DFT (LDA) predicts that a neutral vanadium vacancy (Vac_V) in VW2N3 (R32, no. 155) (calculated in a cell of 24 atoms) has an average DOS within approximately ±0.4 eV of the Fermi level of 0.325 states/eV per atom.

DFT-PBEsol predicts that a neutral Ge vacancy (V_Ge) (site 3 of 3) in Ge3Si3N8 (Pm, no. 6) (supercell size: 28 atoms, reference: pure elements) has an E_form of 9.28 eV.

DFT (LDA) predicts that a neutral W vacancy (V_W) (site 1 of 2) in WMoN2 (P3m1, no. 156) (calculated in a cell of 32 atoms) has an average DOS within approximately ±0.4 eV of the Fermi level of 0.350 states/eV per atom.

PBE0@PBE gives a sheet of MoW3S8 (R3m) (1 layer) an electron affinity (EA) of 3.32 eV.

PET-OMat-S+D3(BJ) (machine-learned potential) gives a neutral As vacancy (V_As) (next to 4 Ga) in Ga2AlAs3 (P3m1, no. 156) (supercell size: 24 atoms, reference: pure elements) an E_form of 2.99 eV.

PET-OMat-S+D3(BJ) (machine-learned potential) predicts that the (100) facet of Zn5S4Te (I-4m2, no. 119) (7.8 Å thin film) (remark: doubtful: the cells may differ in a second way, such as a distortion that only some of them made, so their differences needn't come from the stated change) has a surface formation energy of 0.57 J m-2.

rigid-ion Morse (force field) gives Sc2SnO5 (Cmcm, no. 63) a V/N of 13.4 A^3/atom.

PET-OMAD-S (machine-learned potential) gives a neutral Te vacancy (V_Te) (site 3 of 4) in SnGe3Te4 (Cm, no. 8) (supercell size: 32 atoms, reference: pure elements) an E_form of 1.56 eV.

DFT-PBEsol predicts that the (001) surface of ZrTiO4 (P21) (5.1 Å film) has a calculated smallest valence-to-conduction band gap at the same k-point of 2.843 eV. As measured, bulk ZrTiO4 (alloy, Pbcn) has a band gap of 3.65 eV (diffuse reflectance at room temperature).

DFT-r2SCAN gives In2AlGaO6 (R3) an elastic stiffness c33 of 263.1 GPa, an elastic stiffness c44 of 82.57 GPa, a Voigt-Reuss-Hill Poisson ratio ν_VRH of 0.288, a longitudinal wave velocity of the polycrystalline aggregate of 6.880 km/s, a transverse acoustic velocity vT in polycrystalline form of 3.754 km/s and a θD^el of 567.6 K.

DFT-PBEsol gives the (001) facet of Fe (Fm-3m, no. 225) (13.6 Å thin film) (remark: doubtful) a total magnetic moment per atom of 1.20 μB/atom.

DFT-PBEsol predicts that the (111) surface of L12 AlCu3 (Pm-3m) (8.5 Å film) has a work function φ of 4.75 eV.